[a learned potential, on slabs that it relaxed and DFT didn't] Ba5 O15 Ti4 (No. 12): Wulff-averaged surface energy from slabs optimized by a machine learning interatomic potential without DFT relaxation = 0.78 J/m2, area fraction of the dominant facet family in the Wulff shape (MLIP-relaxed slabs, no DFT relaxation) = 54 %, equilibrium morphology flatness from MLFF-optimised slabs without DFT re-optimisation = 2.09, equilibrium morphology elongation (slabs optimised with an ML potential, not with DFT) = 1.06, equilibrium morphology sphericity (slabs optimised by ML potential, not by DFT) = 0.80
[r2SCAN] PuNi3-type PrNi3: shear modulus μ = 48 GPa, Young modulus = 128 GPa
[r2SCAN] TiCoB3 (Cmcm): net magnetization = 0.00 Bohr magnetons per atom
[r²SCAN+rVV10] Fe1 In1 O6 Te1 (No. 150): heat of formation = -1.57 eV atom⁻¹
[r2SCAN] Ta4MoFe (P4/mmm), (110) surface (remark: on (110), C next to Ta, H to Mo and Ta): dissociation barrier of adsorbed CH4 (r2SCAN) = 0.54 eV, r²SCAN barrier height Eb for dissociative chemisorption of gaseous CH4 = 0.43 eV, CH4 dissociated-state energy with the fragments next to each other (r2SCAN meta-GGA) = -1.08 eV, r2SCAN saddle-point energy for CH4 dissociation = 0.43 eV
[a learned potential, on slabs that it relaxed and DFT didn't] Fe6GeSb3 (P63/m): Wulff-averaged surface energy from slabs optimized by a machine learning interatomic potential without DFT relaxation = 0.91 J/m2, area fraction of the dominant facet family in the Wulff shape (MLIP-relaxed slabs, no DFT relaxation) = 62 %, equilibrium morphology flatness from MLFF-optimised slabs without DFT re-optimisation = 1, equilibrium morphology elongation (slabs optimised with an ML potential, not with DFT) = 1.75, equilibrium morphology sphericity (slabs optimised by ML potential, not by DFT) = 0.90
[HSE06] NdAlO3 (R-3c) (remark: 4f levels left out): calculated direct gap Eg^dir = 5.84 eV
[r²SCAN+rVV10] Al1 Mo1 Si1 (No. 43): V/N = 14.1 Å³ per atom
[HSE06] Ag3 O12 Sc2 V3 (No. 230): calculated direct gap Eg^dir = 3.79 eV
[r²SCAN+rVV10] Al2 Na1 P3 Sn1(11-20) (No. 160): VBM depth below vacuum = 4.74 eV
[r²SCAN+rVV10] Pd6B (C2/c), (110) surface: workfunction = 4.61 eV
[r2SCAN] 15R-ZnS (R3m): shear modulus μ = 35 GPa, Young modulus = 92 GPa; vs experiment: ZnS (F-43m): shear modulus 30.9 GPa (isotropic average of measured elastic constants); ZnS (zinc blende, F-43m): Young's modulus 74.5 GPa